First-principles data

Within PBE, orthorhombic Ir2Mn5Mo (#38) (remark: doubtful: it includes the strain energy of another functional's geometry) is found to have a formation energy of -0.1 eV/atom.

Within r2SCAN+rVV10, Cd2SeTe (R3m) (remark: doubtful: it includes the strain energy of another functional's geometry) is found to have a formation energy of -0.6 eV/atom.

CdHfBi2 (R-3m) was studied in PET-OMat-S (machine-learned potential) (remark: without LO-TO splitting), where its highest zone-center phonon equals 138 cm-1.

Within PBE, orthorhombic O6Si2Ti (#21) (external pressure of 12 GPa) (remark: doubtful) is found to have a lattice constant a of 5.026 Å, a lattice constant b of 8.941 Å, a lattice constant c of 5.812 Å and a mean distance from the Ti site to its 4 nearest neighbours of 1.778 Å.

Within GW (G0W0 from LDA), Si is found to have a calculated band gap of 1.2 eV. In experiments on it, the band gap is 1.12 eV (adamantine, 300 K).

rhombohedral AlH6Li3 (#148) was studied in PBEsol (remark: without LO-TO splitting), where its highest zone-center phonon equals 1615 cm-1. Experimentally, AlH6Li3 (R-3) has a highest zone-centre phonon of 1604 cm⁻¹ (Raman).

orthorhombic Br3ClCs4 (#65) ((001) in-plane biaxial strain of -0.5%) was studied in PBE (remark: doubtful), where its hole mass (harmonic mean over directions) equals 1.685 m_e.

Within PBEsol, GeSi5N8 (I-4) (at 12 GPa) is found to have a calculated band gap of 3.8 eV.

Within LDA, graphite (C) (P63/mmc) is found to have a shear modulus (Hill average) of 117.0 GPa, a Young's modulus (Hill average) of 282.0 GPa, an elastic constant C11 of 1088 GPa, an elastic constant C12 of 209.6 GPa, an elastic constant C13 of -2.68 GPa and an elastic constant C33 of 30.21 GPa. In the lab, C (P63/mmc) shows a shear modulus of 9.7 GPa (graphite, polycrystal, 298 K, isotropic graphite, extrapolated to zero porosity), a Young's modulus of 1000 GPa (graphite, single crystal, whisker, tensile along whisker axis), a C11 of 1060 GPa (graphite, 298 K, highly ordered pyrolytic graphite, in air), a C12 of 139 GPa (single crystal, 300 K), a C13 of 15 GPa (graphite, 298 K, highly ordered pyrolytic graphite, in air) and a C33 of 36.5 GPa (graphite, 298 K, highly ordered pyrolytic graphite, in air).

cubic Fe4P (#221) was studied in r²SCAN (remark: doubtful), where its volume equals 14 Å³/atom.

tetragonal AsBaCdF (#129) (+3% uniaxial strain parallel to [001]) was studied in PBEsol, where its calculated smallest direct gap equals 1.023 eV.

tetragonal O6RuSr2Ti (#123) was studied in PBE, where its volume equals 12 Å³/atom.

Within rev-vdW-DF2, monoclinic Cl4NiPb (#12) ((100) in-plane biaxial strain of -3%) is found to have a largest spin moment on one atom of 1.437 μB, an energy relative to the unstrained cell of 10.82 meV/atom and a mean in-plane stress, positive in tension of -2.308 GPa.

Within HSE06, monoclinic HfO6Si2 (#5) is found to have a calculated band gap of 6.8 eV.

Within PBE+D3(BJ), hexagonal I2MoP2W (#187) is found to have a density of states within about 0.2 eV of the Fermi level of 0.672 states/eV per atom.

Within PET-OMAD-S+D3(BJ) (machine-learned potential), HfSiO4 (I41md) (at 5 GPa) is found to have a volume of 10 Å³/atom. When HfSiO4 (I41/amd) at ambient pressure is measured, the volume is 10.73 Å³/atom (diffraction).

rhombohedral Fe6Ga4Li (#166) ((0001) in-plane biaxial strain of -4.5%) was studied in PW91, where its calculated band gap equals 0.0 eV.

tetragonal N3W4 (#139) (external pressure of 2 GPa) was studied in revTPSS, where its density of states within about 0.2 eV of the Fermi level equals 0.715 states/eV per atom.

tetragonal HfO4Sr2 (#139) (constrained to the Sr2TiO4 lattice) was studied in SevenNet-0 (machine-learned potential), where its lowest optical phonon at the zone centre (negative if imaginary) equals 100.9 cm⁻¹.

Within PBEsol, MnNi2Zn (Pmmm) (+3% shear strain between [010] and [100]) is found to have a magnetic moment of 1.1 μB/atom.

A freestanding sheet of MoS4W was studied in revTPSS, where its calculated smallest direct gap equals 1.818 eV.

chalcopyrite AgAlS2 (#122) was studied in PBEsol, where its calculated band gap equals 1.8 eV. When it is measured, the band gap is 3.13 eV (single crystal, room-temperature gap).

CaCdBr4 (P2/m) (+1.5% uniaxial strain along [001]) was studied in PBE+D3(BJ), where its lowest optical phonon at the zone centre (negative if imaginary) equals 47.64 cm⁻¹ and its mean electronic relative permittivity equals 3.681.

Within PBEsol, CrFeAl2Ge2 (P-4m2) (+1% biaxial strain in the (100) plane) is found to have a calculated band gap of 0.0 eV.